DFT results

r²SCAN+U gives Sr₂FeO₄ in Cmce a volume of 13.2 Å³ per atom.
r2SCAN meta-GGA predicts that Nb7B2C6 in P-3m1 has a volume of 10.8 Å³ per atom.
r2SCAN meta-GGA predicts that NpCoB₄ in I4/mmm has a volume of 10.0 Å³ per atom.
r2SCAN meta-GGA gives LaTh₂O₄N in R3m a volume of 15.7 Å³ per atom.
In experiments on PdF4 (Fdd2), the volume is 12.57 Å³/atom (diffraction). r2SCAN meta-GGA predicts that PdF₄ in I4₁md has a volume of 12.6 Å³ per atom.
r2SCAN meta-GGA predicts that K₃Bi₂O₂F₅ in Cmc2₁ has a volume of 19.1 Å³ per atom.
r²SCANh gives SrSiAs₂ in I4̄2d a volume of 25.4 Å³ per atom.
r2SCAN meta-GGA predicts that ZrMn₂Fe₃P₃ in Amm2 has a volume of 13.2 Å³ per atom.